DFT results

When the (10-10) wurtzite HgSe surface (film 7.5 angstroms in thickness) is calculated with DFT (PBEsol), the electron affinity (EA) is 4.75 eV.

When the (001) rocksalt LiCl surface (film 15.4 angstroms in thickness) is calculated with hybrid DFT (HSE06), the electron affinity (EA) is 1.00 eV.

When the (11-20) GaAlAsBi surface (No. 160) (film 4.3 angstroms in thickness) is calculated with PBE+D3(BJ), the electron affinity (EA) is 3.63 eV.

When the (10-10) SrLi4P2 surface (No. 166) (film 6.1 angstroms in thickness) is calculated with DFT (PBE), the electron affinity (EA) is 2.86 eV.

When Ta replacing Nb in a sheet of ReNbS4 (16.7% Ta substitution) is calculated with HSE06@PBE, the electron affinity (EA) is 4.07 eV.

We ran DFT (LDA) on a sheet of In2SeS (R3m) (4 layers) (remark: doubtful) and found that its electron affinity (EA) is 4.96 eV.

When the (100) surface of HfTiO4 (I-4m2) (3.9 Å film) is calculated with HSE03, the electron affinity (EA) is 3.18 eV.

When a sheet of SnPtSe4 (C2/m) (1 layer) is calculated with vdW-DF-cx, the electron affinity (EA) is 4.75 eV.

When a nanosheet of TiSSe (No. 186) (3L) is calculated with DFT (PBE) (remark: doubtful), the electron affinity (EA) is 5.97 eV.

We ran DFT (LDA) on the (11-20) surface of Mg3SSe2 (P3m1) (8.3 Å film) and found that its electron affinity (EA) is 3.60 eV.

We ran hybrid DFT (HSE06) on a nanosheet of WMo2SeS5 (remark: doubtful) and found that its electron affinity (EA) is 3.77 eV.

We ran DFT (LDA) on the (0001) α-quartz SiO2 surface (No. 154) (film 9.1 angstroms in thickness) and found that its electron affinity (EA) is 5.11 eV. Experimentally, SiO2 (amorphous) has an electron affinity of 0.9 eV (298 K).

When the (010) SiGe2N4 surface (No. 11) (film 6.0 angstroms in thickness) is calculated with DFT (PBEsol), the electron affinity (EA) is 4.78 eV.

We ran HSE06@PBE on a nanosheet of Sn2PbBaF8 (No. 12) (2L) and found that its electron affinity (EA) is 1.68 eV.

When the (010) SnGe5 surface (No. 44) (H-capped slab of thickness 18.5 Å) is calculated with DFT (PBEsol), the electron affinity (EA) is 4.03 eV.

When a neutral H-site vacancy (site 2 of 2) in a sheet of CaH4CdO4 (supercell of 20 atoms) is calculated with DFT (PBE) (remark: doubtful), the electron affinity (EA) is 3.99 eV.

We ran WC on the (110) cubic Li2S surface (film 6.1 angstroms in thickness) and found that its electron affinity (EA) is 2.15 eV.

We ran DFT (PBE) on the (100) surface of HfO2 (P42/nmc) (14.1 Å film) and found that its electron affinity (EA) is 1.87 eV. Experimentally, HfO2 (phase not stated) has an electron affinity of 2.5 eV.

When the (001) K2NiF4-type PbBa2O4 surface (film 19.9 angstroms in thickness) is calculated with DFT (PBEsol), the electron affinity (EA) is 2.69 eV.

When the (0001) SnO2 surface (No. 154) (film 12.5 angstroms in thickness) is calculated with DFT (PBE), the electron affinity (EA) is 5.50 eV. Measurements on SnO2 (P42/mnm) find an electron affinity of 4.9 eV.

When the (11-20) Al2Ga3P5 surface (No. 160) (film 7.7 angstroms in thickness) is calculated with DFT (PBEsol), the electron affinity (EA) is 4.36 eV.

When a nanosheet of MnPbCl2I2 (No. 10) (2L) is calculated with PBE+D3(BJ), the electron affinity (EA) is 4.08 eV.

When the (110) HgNa2O2 surface (No. 139) (film 7.4 angstroms in thickness) is calculated with DFT (PBE), the electron affinity (EA) is 2.82 eV.

When the (100) surface of beta-Ga2O3 (C2/m) (11.9 Å film) is calculated with DFT (PBEsol), the electron affinity (EA) is 4.86 eV. In experiments on it, the electron affinity is 4 eV (single crystal, (100) face, photoemission spectroscopy).